Calculated properties

[SevenNet-l3i5 (machine-learned potential)] InGaS3 (C2/m): atomic volume = 22.2 A^3/atom
[PET-MAD-S 1.6 (machine-learned potential)] Na3Ag2F5 (Immm), -2% uniaxial strain along [001]: atomic volume = 13.4 A^3/atom
[r²SCAN+SOC] Sr3AsBi (Pm-3m), at 4.5 GPa: atomic volume = 35.7 A^3/atom
[PBEsol] Zn₄P₂S (#123): atomic volume = 17.1 A^3/atom
[PBEsol] barium hafnium zirconium selenide (Ba₂HfZrSe₆) (#164): atomic volume = 27.3 A^3/atom
[EAM (force field)] PdAuAg6 (P4/mmm), -2% uniaxial strain along [001]: atomic volume = 16.5 A^3/atom
[LDA] VNbCN (#160): atomic volume = 9.7 A^3/atom
[PBEsol] HgMg₃S₂Se₂ (#156): atomic volume = 25.0 A^3/atom
[EAM (force field)] ordered W₀.₈Mo₀.₂ (#69): atomic volume = 15.8 A^3/atom
[MACE-MPA-0 (machine-learned potential)] zirconium hafnium tin telluride (Zr₂HfSnTe₈) (#10): atomic volume = 35.0 A^3/atom
[PBE] hafnium germanate (HfGeO₄) (#65), +1.5% uniaxial strain along [010]: atomic volume = 11.4 A^3/atom; vs experimental value: unstrained HfGeO4 (I41/a): volume = 10.34 Å³/atom (diffraction)
[PBE] Ta-Ti-Co compound TaTiCo₆ (#123): atomic volume = 12.0 A^3/atom
[PET-OMat-S (machine-learned potential)] ordered W₀.₅Mo₁.₅N (#44), -0.8% biaxial strain in the (100) plane: atomic volume = 12.1 A^3/atom
[PBEsol] Ag-In-Sn compound Ag₂In₂Sn (#8), +1% biaxial strain in the (100) plane: atomic volume = 21.4 A^3/atom
[r2SCAN] Sn₂Si₃GeN₈ (#6): atomic volume = 12.5 A^3/atom
[PBE] MgCu3S2Se2 (P3m1): atomic volume = 20.6 A^3/atom
[Vashishta (force field)] 39R-silicon carbide: atomic volume = 10.3 A^3/atom; vs experimental value: SiC (P3m1): volume = 10.34 Å³/atom (diffraction)
[PET-OMat-S (machine-learned potential)] HfTiCN (#160): atomic volume = 11.1 A^3/atom
[MACE-MPA-0 (machine-learned potential)] calcium ruthenium zirconium oxide (CaRu₂ZrO₆) (#155), at 10 GPa: atomic volume = 10.8 A^3/atom
[r2SCAN] InAlAsSb (#6): atomic volume = 28.7 A^3/atom
[MACE-MPA-0 (machine-learned potential)] La₂CuP₂Se (#187): atomic volume = 30.9 A^3/atom
[MACE-MPA-0 (machine-learned potential)] SnGeSi₂O₈ (#5), +1.2% biaxial strain in the (001) plane: atomic volume = 17.1 A^3/atom
[PBE+D4] B1 rubidium fluoride, -1% biaxial strain in the (110) plane: atomic volume = 23.2 A^3/atom; vs experimental value: unstrained RbF (Fm-3m): volume = 22.43 Å³/atom (diffraction)
[PBEsol] ferroelectric lithium tantalate (#161), -1.2% biaxial strain in the (0001) plane: atomic volume = 10.3 A^3/atom; vs experimental value: unstrained LiTaO3 (R3c): volume = 10.57 Å³/atom (293 K, diffraction)